compound  symmetry  case  experimental value  functional  atomic volume [Å3/atom]
MnY2P3  P63/mmc  -  -  GGA-PBE  18.2
Sn5SiGe6  P3m1  -  -  MS2  27.4
magnesium germanium nitride  R-3m  -0.8% uniaxial strain along [0001]  -  PET-MAD-S 1.6 (machine-learned potential)  9.3
W2ZnMgO8  P2  -  -  GGA-PBE  11.4
ScGe2SbTe5  P3m1  -  -  rev-vdW-DF2  29.1
YTaO4  P-4m2  at 6 GPa  YTaO4 (P2/c) at ambient pressure: volume = 12.21 Å³/atom (diffraction)  r2SCAN+SOC  11.1
ZnCdSeTe  R3m  -1.2% biaxial strain in the (10-10) plane  -  GGA-PBE  29.6
TiBr4  C2/c  -1.2% biaxial strain in the (001) plane  unstrained TiBr4 (Pa-3): volume = 35.67 Å³/atom (diffraction)  PET-MAD-S 1.6+D3(BJ) (machine-learned potential)  29.0
NaCoZr2F11  C2/m  +2% uniaxial strain along [010]  unstrained NaCoZr2F11 (C2/m): volume = 13.98 Å³/atom (293 K, diffraction)  GGA-PBEsol  14.3
ReTi2WS8  Pmm2  -  -  rev-vdW-DF2  18.3
Hg4SSe3  Cm  -  -  DFT-LDA  27.3
MnCo2Fe3  P4/mmm  -  -  GGA-PBEsol  11.0
NbHf3N4  R-3m  -2% biaxial strain in the (0001) plane  -  GGA-PBE  11.2
AlB2-type scandium diboride  -  -  volume = 10.08 Å³/atom (diffraction)  GGA-PBE  10.1
PdPt3GeSi3  Pm  +1.5% biaxial strain in the (100) plane  -  GGA-PBEsol  15.3
iron monoboride  Pnma  -4.5% uniaxial strain along [100]  unstrained FeB (Pnma): volume = 8.23 Å³/atom (300 K, diffraction)  GGA-PBEsol  7.7
Ti2CN  R-3m  +1.5% uniaxial strain along [1-100]  -  GFN1-xTB (tight binding)  9.6
SnHfGe4Si2O16  Cm  -2% biaxial strain in the (100) plane  -  GGA-PBEsol  9.5
Ga3In2N2As3  Imm2  +1% uniaxial strain along [100]  -  GGA-PBE  20.4
CsKGe2Br6  Pm  -3% uniaxial strain along [100]  -  r2SCAN+D3(BJ)  34.6
Bi3Y5  P63/mcm  -  Bi3Y5 (Pnma): volume = 28.87 Å³/atom (diffraction)  PET-OMAD-S (machine-learned potential)  28.1
rock salt calcium oxide  Fm-3m  at 12 GPa  CaO (Fm-3m) at ambient pressure: volume = 13.92 Å³/atom (300 K, diffraction)  PW91  12.9
In7N5As2  R3m  -  -  PET-OMAD-S (machine-learned potential)  18.5
CdPbTe2  P3m1  -  -  GGA-PBEsol  39.5
GaP  R-3m  -  GaP (F-43m): volume = 20.24 Å³/atom (diffraction)  MACE-MPA-0 (machine-learned potential)  20.7
Ru4Ge3C  R3  -  -  PET-OMat-S (machine-learned potential)  13.8
Zn2MgCd3O6  P31m  -  -  r²SCAN  13.9
Mg2GaAlIn2O8  Pm  +3% uniaxial strain along [001]  -  GGA-PBE  11.9
CoOsSb4  P2/m  +1% biaxial strain in the (001) plane  -  SevenNet-l3i5 (machine-learned potential)  21.3
NaCrO2  C2/m  -  -  GGA-PBE  10.4
In2AlN3  P3m1  -  -  PET-OMat-S (machine-learned potential)  14.2
ZnAuMn2  P4/mmm  -0.75% uniaxial strain along [001]  -  GGA-PBE  15.2